First-principles data

r2SCANh run on cubic TiNi₄GeO₈ (F-43m) finished: site magnetic moment (max.) = 1.69 Bohr magnetons, μ_0M_s = 0.00 T, energetic preference for ferromagnetism over the lowest-lying alternative ordering = -1 meV per magnetic atom
r²SCAN run on tetragonal Sc₂Sb (P4/nmm) finished: density ρ = 5.04 g/cm3, ΔE vs. competing phases = -31 meV atom⁻¹, E_coh = 4.43 eV atom⁻¹, DOS(E_F) = 0.62 per eV per atom
HSE06 run on tetragonal AlAgGeTe₄ (I-4) finished: computed band gap E_g = 1.12 eV
r²SCAN run on cubic Cu₃TaTe₄ (copper tantalum telluride) (P-43m) finished: r2SCAN electronic dielectric constant = 8.85
r²SCAN run on quadruple perovskite V₄Mn₃CaO₁₂(111) slab finished: γ_surf = 1.47 J/m^2
HSE06 run on monoclinic RbSi₂O₅H (C2/m) finished: computed E_g^dir = 6.55 eV
r2SCAN+rVV10 run on Mg3(BO3)2 (Pnnm) finished: bulk modulus K = 139 GPa
r²SCAN run on tetragonal Au₄Cu₃Pd(110) slab (P4/mmm) finished: γ_surf = 1.30 J/m^2
HSE06 run on orthorhombic SrLiSb (Pnma) finished: magnetic moment per atom = 0.00 μB/atom
r2SCAN+DMFT at 600 K with a fixed double counting, paramagnetic run on cubic CoMn₃Ge (P2₁3), double counting: fixed, bands: r2scan, kelvin: 600 finished: paramagnetic DMFT band gap = 0.0 eV
r²SCAN run on orthorhombic TaMg₂N₃ (Cmc2₁) finished: volume = 13.2 A^3/atom
PBEsol+DMFT at 600 K with U = 7.9 eV and a fixed double counting run on Hf2Co7 (Fmmm), u: 7.9, double counting: fixed, bands: pbesol, kelvin: 600 finished: magnetic-ion character at the poorer band edge in DMFT, set to 0 if gapless or if a wide band determines the gap = 0.00 %
r²SCAN run on hexagonal TaScN₂(10-11) slab (P6₃/mmc) finished: γ_surf = 2.72 J/m^2
r2SCAN+D4 run on orthorhombic P₄Se₅(211) slab (Pna2₁) (remark: perhaps lowered by a distortion) finished: γ_surf = 0.12 J/m^2
r²SCAN run on rhombohedral Zr₅Ga₂N₃(01-12) slab (R-3m) finished: γ_surf = 1.58 J/m^2
the RPA on the volume (on PBEsol's orbitals) run on monoclinic Na₂Ti₃O₇ (sodium trititanate) (P2₁/m) finished: RPA equilibrium volume = 12.09 A^3/atom; vs expt.: volume 12.16 Å³/atom (diffraction)
r²SCAN run on 3C-silver finished: magnetic moment per atom = 0.00 μB/atom
HSE06 run on Bi2O3 (P-421c) finished: computed E_g^dir = 2.68 eV; vs expt.: band gap 2.58 eV (β, tetragonal)
HSE06 run on triclinic RaSi₇P₁₀ (P1) finished: computed band gap E_g = 1.44 eV
r²SCAN run on tetragonal Be₃ZnO₄ (I-42m) finished: density ρ = 4.10 g/cm3, ΔE vs. competing phases = 83 meV atom⁻¹, E_coh = 5.59 eV atom⁻¹
r²SCAN run on C15 CaIr2 (Fd-3m) finished: density ρ = 13.21 g/cm3, ΔE vs. competing phases = 21 meV atom⁻¹, E_coh = 5.97 eV atom⁻¹, DOS(E_F) = 0.61 per eV per atom
r²SCAN run on tetragonal MoSc₂ (P4/nmm) finished: bulk modulus K = 81 GPa
r2SCAN+rVV10 run on triclinic HAsO₃ (metaarsenic acid) (P-1), (001) slab finished: γ_surf = 0.27 J/m^2
r2SCAN+DMFT at 600 K with a fixed double counting run on Fe15Pt (Pm-3m), double counting: fixed, kelvin: 600 finished: magnetic-ion character at the poorer band edge in DMFT, set to 0 if gapless or if a wide band determines the gap = 0.00 %